MgZnO2 (P3m1), at 3 GPa | PBEsol | ε(0) 7.3
ordered KSn0.5Ge0.5O2 (C2, No. 5) | PBEsol | ε(0) 13.7
orthorhombic calcium dichloride (Pnnm, No. 58) | PBEsol | ε(0) 7.1 [lab value: static permittivity = 10.5 (deformed rutile)]
ordered Sc0.5In0.5N (R-3m, No. 166), under biaxial strain of +0.5% in the (0001) plane | PBE | ε(0) 49.7
titanium(IV) oxide-II (Pbcn, No. 60) | PBE | ε(0) 81.0 [lab value: TiO2 (phase not stated): static permittivity = 96 (ceramic)]
Cs2NiF6 (caesium hexafluoronickelate(IV)) (Fm-3m, No. 225) | PBE | ε(0) 5.5
LuYSi2O7 (C2, No. 5) | PBEsol | ε(0) 9.0
ordered YSc0.5In0.5N2 (C2/m, No. 12), -1.2% uniaxial deformation along [001] | PBEsol | ε(0) 48.0
TaK2SbO6 (Fm-3m, No. 225) | PBEsol | ε(0) 18.9
GeSnO4 (Cmmm) | PBE (remark: doubtful) | ε(0) 14.6
ZrPN3 (Amm2) | PBEsol (remark: doubtful) | ε(0) 17.8
4H-carborundum, 15 GPa | PBE | ε(0) 10.2 [lab value: SiC (4H, P63mc) at ambient pressure: static permittivity = 10.2]
AlAsO4 (aluminum orthoarsenate) (I-4, No. 82) | PBEsol | ε(0) 4.3
AgYCs2F6 (Fm-3m, No. 225), under biaxial strain of +3% in the (110) plane | PBE | ε(0) 17.1
fergusonite YNbO4 (C2/c), +2.25% uniaxial strain along [001] | PBEsol | ε(0) 21.5
ordered Sn0.5Si0.5O2 (Cmmm, No. 65), under biaxial strain of -1% in the (001) plane | PBEsol | ε(0) 12.8
ordered Ge0.5Si0.5O2 (Cmmm, No. 65), -1% uniaxial deformation along [100] | PBEsol | ε(0) 12.1
delafossite copper indium oxide (R-3m, No. 166) | PBEsol (remark: doubtful) | ε(0) 8.8
CaPbF4 (P4/mmm) | PBE (remark: doubtful) | ε(0) 15.9
HfC (hafnium(IV) carbide) (P63mc, No. 186) | r2SCAN (remark: doubtful) | ε(0) 18.7
ScAlN2 (P3m1) | PBEsol | ε(0) 11.8
Li2SeO4 (Cmcm) | PBEsol | ε(0) 10.8
rock-salt sodium bromide, +3% [001] uniaxial strain, lateral dimensions fixed | PBEsol+D3(BJ) | ε(0) 6.3 [lab value: unstrained NaBr (Fm-3m): static permittivity = 5.99 (bulk)]
AlN (F-43m) | PBE | ε(0) 8.7 [lab value: AlN (F-43m): static permittivity = 8.07 (film, from the ellipsometric dielectric function)]
Ba2HfZrO6 (P4/mmm), +2.25% uniaxial strain along [001] | PBEsol (remark: doubtful) | ε(0) 67.7
LaScO3 (lanthanum scandium oxide) (P63/mmc, No. 194), +3% [0001] uniaxial strain, lateral dimensions fixed | PBEsol | ε(0) 21.2 [lab value: unstrained LaScO3 (Pnma): static permittivity = 30 (298 K)]
2H-stannic sulfide (P-3m1, No. 164), 6 GPa | PBE+D3(BJ) | ε(0) 17.7 [lab value: SnS2 (P-3m1) at ambient pressure: static permittivity = 17.8 (in the basal plane)]
Mg3SeTe2 (P3m1), -0.5% biaxial strain in the (0001) plane | PBEsol | ε(0) 7.8
NaAgF2 (P4/mmm) | PBEsol | ε(0) 8.6
B3 beryllium selenide, +1% uniaxial deformation along [110] | PBEsol | ε(0) 7.8
BeF2 (P6222) | PBEsol | ε(0) 3.4
PaYO4 (I41/amd, No. 141), under biaxial strain of +3% in the (001) plane | r²SCAN+D3(BJ) | ε(0) 26.2